DFT results

At the PBEsol level, monoclinic I2OTa in C2/m, #12 shows a calculated band gap of 0.82 eV.
According to PBEsol, rhombohedral ordered Ge0.7Si0.3 in R3m, #160 has a calculated band gap of 0.36 eV.
At the HSE06 level, SrSnS2 in Pm (on the lattice of SrGeS2) shows a calculated band gap of 1.02 eV.
At the revM06 level, trigonal LaO3Y in P-3m1, #164 (under 7.5 GPa) shows a calculated band gap of 7.26 eV.
As measured, CsI (Pm-3m) has a band gap of 6.4 eV (B2 (CsCl type), at zero pressure). At the HSE06 level, B2 CsI shows a calculated band gap of 4.69 eV.
According to r2SCAN, orthorhombic Ba2O4Pd in Cmmm, #65 has a calculated band gap of 0.38 eV.
According to HISS, monoclinic Mn3Sc2Sn in C2/m, #12 has a calculated band gap of 0.00 eV.
According to HSE06, orthorhombic AlBNP in Pmc21, #26 has a calculated band gap of 1.66 eV.
According to r²SCAN-L, tetragonal Mg2OSc2Si2 in I4/mmm, #139 has a calculated band gap of 0.00 eV.
According to DD-r²SCANH, cubic Cs2F6PbZn in Fm-3m, #225 (using the Rb2PbZnF6 cell parameters) has a calculated band gap of 7.79 eV.
According to HSE06, MoPt2-type Pt2V (-0.75% biaxial strain parallel to (010)) has a calculated band gap of 0.00 eV.
In the lab, Bi2S3 (Pnma) shows a band gap of 1.3 eV (298 K). According to r2SCAN, rhombohedral Bi2S3 in R-3c, #167 has a calculated band gap of 1.29 eV.
In experiments on unstrained Zr0.5Ti0.5O2 (alloy, Pbcn), the band gap is 3.65 eV (diffuse reflectance at room temperature). At the HSE06 level, monoclinic ordered Zr0.5Ti0.5O2 in C2, #5 (-3% biaxial strain parallel to (001)) shows a calculated band gap of 3.98 eV.
At the r²SCAN0 level, CsMgZn3As3 in Pmm2 shows a calculated band gap of 1.98 eV.
At the HSE06 level, tetragonal CoMn2Ni in I-4m2, #119 shows a calculated band gap of 0.00 eV.
At the r²SCAN+D3(BJ) level, monoclinic Cl2V in C2/m, #12 (+1.5% shear, axes [010] and [001]) shows a calculated band gap of 2.33 eV.